Simulation summary

TaVO4 (C2/m, monoclinic) by r2SCAN+U -> bandgap pressure coefficient α_P -10.9 meV/GPa, computed dE_g/d ln V 2.04 eV, computed direct-gap volume deformation potential a_V 1.89 eV, volume dependence of the magnetic moment, ∂ln m/∂ln V 0.19, modulus of hydrostatic compression 188 GPa
Mg6CoMnO8 (P4/mmm, tetragonal) by r2SCAN+U -> bandgap pressure coefficient α_P -20.1 meV/GPa, computed dE_g/d ln V 3.40 eV, volume dependence of the magnetic moment, ∂ln m/∂ln V 0.12, modulus of hydrostatic compression 169 GPa
CaNiOTe (P21/m, monoclinic) by r2SCAN meta-GGA -> bandgap pressure coefficient α_P -33.6 meV/GPa, computed dE_g/d ln V 2.33 eV, computed direct-gap volume deformation potential a_V 1.25 eV, volume dependence of the magnetic moment, ∂ln m/∂ln V 0.72, modulus of hydrostatic compression 69.3 GPa
SnGeOF2 (C2/m, monoclinic) by r2SCAN+rVV10 -> bandgap pressure coefficient α_P -70.5 meV/GPa, computed dE_g/d ln V 1.37 eV, computed direct-gap volume deformation potential a_V 1.88 eV, modulus of hydrostatic compression 19.4 GPa
YGaTeO6 (P-31c, trigonal) by r2SCAN meta-GGA -> bandgap pressure coefficient α_P 44.7 meV/GPa, computed dE_g/d ln V -7.02 eV, computed direct-gap volume deformation potential a_V -7.29 eV, modulus of hydrostatic compression 157 GPa
MgTe (R3m, rhombohedral) by r2SCAN+rVV10 -> bandgap pressure coefficient α_P 127 meV/GPa, computed dE_g/d ln V -4.91 eV, computed direct-gap volume deformation potential a_V -4.91 eV, modulus of hydrostatic compression 38.6 GPa
AgV2(P2O7)2 (P-1, triclinic) by r2SCAN+U -> bandgap pressure coefficient α_P -15.9 meV/GPa, computed dE_g/d ln V 1.13 eV, computed direct-gap volume deformation potential a_V 1.13 eV, volume dependence of the magnetic moment, ∂ln m/∂ln V 0.12, modulus of hydrostatic compression 71.2 GPa
Ba2ZnB6O12 (P-1) by r2SCAN meta-GGA -> bandgap pressure coefficient α_P 81.6 meV/GPa, computed dE_g/d ln V -2.65 eV, computed direct-gap volume deformation potential a_V -2.97 eV, modulus of hydrostatic compression 32.5 GPa
Cs7Au5O2 (Immm) by r2SCAN meta-GGA -> bandgap pressure coefficient α_P 42.0 meV/GPa, computed dE_g/d ln V -0.67 eV, computed direct-gap volume deformation potential a_V -0.72 eV, modulus of hydrostatic compression 16.0 GPa
rhombohedral NaAsF6 (R-3) by r2SCAN meta-GGA -> bandgap pressure coefficient α_P 13.0 meV/GPa, computed dE_g/d ln V -0.14 eV, computed direct-gap volume deformation potential a_V -0.88 eV, modulus of hydrostatic compression 10.7 GPa
Cu3TaTeS3 (R3m, rhombohedral) by r2SCAN meta-GGA -> bandgap pressure coefficient α_P -20.3 meV/GPa, computed dE_g/d ln V 0.85 eV, computed direct-gap volume deformation potential a_V 0.85 eV, modulus of hydrostatic compression 41.9 GPa
LaPdF6 (P-1, triclinic) by r2SCAN meta-GGA -> bandgap pressure coefficient α_P -37.7 meV/GPa, computed dE_g/d ln V 1.39 eV, computed direct-gap volume deformation potential a_V 1.38 eV, volume dependence of the magnetic moment, ∂ln m/∂ln V 0.02, modulus of hydrostatic compression 36.8 GPa
BaSb2F12 (P-1) by r2SCAN+rVV10 -> bandgap pressure coefficient α_P -4.8 meV/GPa, computed dE_g/d ln V 0.13 eV, computed direct-gap volume deformation potential a_V 0.13 eV, modulus of hydrostatic compression 27.7 GPa
perovskite KZnF3 by r2SCAN meta-GGA -> bandgap pressure coefficient α_P 32.1 meV/GPa, computed dE_g/d ln V -2.72 eV, computed direct-gap volume deformation potential a_V -8.78 eV, modulus of hydrostatic compression 84.7 GPa [lab value: bulk modulus = 77.6 GPa (from measured elastic constants)]
C18H24K2O8S2 (P-1, triclinic) by r2SCAN+rVV10 -> bandgap pressure coefficient α_P -30.7 meV/GPa, computed dE_g/d ln V 0.48 eV, computed direct-gap volume deformation potential a_V 0.69 eV, modulus of hydrostatic compression 15.7 GPa
SrNbF7 (P21/m, monoclinic) by r2SCAN meta-GGA -> bandgap pressure coefficient α_P 0.6 meV/GPa, computed dE_g/d ln V -0.03 eV, computed direct-gap volume deformation potential a_V -0.46 eV, modulus of hydrostatic compression 58.1 GPa
BaCu3O4 (Cmmm, orthorhombic) by r2SCAN meta-GGA -> bandgap pressure coefficient α_P 1.2 meV/GPa, computed dE_g/d ln V -0.08 eV, computed direct-gap volume deformation potential a_V 0.06 eV, volume dependence of the magnetic moment, ∂ln m/∂ln V 0.11, modulus of hydrostatic compression 63.9 GPa
half-Heusler HfRhSb (F-43m) by r2SCAN meta-GGA -> bandgap pressure coefficient α_P 9.2 meV/GPa, computed dE_g/d ln V -1.42 eV, computed direct-gap volume deformation potential a_V -6.13 eV, modulus of hydrostatic compression 155 GPa
NiPt(BO3)2 (R-3, rhombohedral) by r2SCAN+U -> bandgap pressure coefficient α_P 14.4 meV/GPa, computed dE_g/d ln V -2.61 eV, computed direct-gap volume deformation potential a_V -2.24 eV, volume dependence of the magnetic moment, ∂ln m/∂ln V -0.04, modulus of hydrostatic compression 181 GPa
V7O13 (P1, triclinic) by r2SCAN+U -> bandgap pressure coefficient α_P -9.8 meV/GPa, computed dE_g/d ln V 1.92 eV, computed direct-gap volume deformation potential a_V 2.35 eV, volume dependence of the magnetic moment, ∂ln m/∂ln V 0.26, modulus of hydrostatic compression 196 GPa
Mn(AsF6)2 (I-42d) by r2SCAN+U -> bandgap pressure coefficient α_P -134 meV/GPa, computed dE_g/d ln V 2.67 eV, computed direct-gap volume deformation potential a_V 2.67 eV, volume dependence of the magnetic moment, ∂ln m/∂ln V 0.00, modulus of hydrostatic compression 19.9 GPa
ordered Mg0.5Cd0.5Te (Cm, monoclinic) by r2SCAN+rVV10 -> bandgap pressure coefficient α_P 94.3 meV/GPa, computed dE_g/d ln V -3.82 eV, computed direct-gap volume deformation potential a_V -3.82 eV, modulus of hydrostatic compression 40.5 GPa
Cu3Fe2(SeO3)6 (P21/c) by r2SCAN+U -> bandgap pressure coefficient α_P 11.4 meV/GPa, computed dE_g/d ln V -0.61 eV, computed direct-gap volume deformation potential a_V -0.64 eV, volume dependence of the magnetic moment, ∂ln m/∂ln V 0.04, modulus of hydrostatic compression 53.0 GPa
InF4 (C2/m, monoclinic) by r2SCAN+rVV10 -> bandgap pressure coefficient α_P -97.6 meV/GPa, computed dE_g/d ln V 0.38 eV, computed direct-gap volume deformation potential a_V 0.43 eV, modulus of hydrostatic compression 3.9 GPa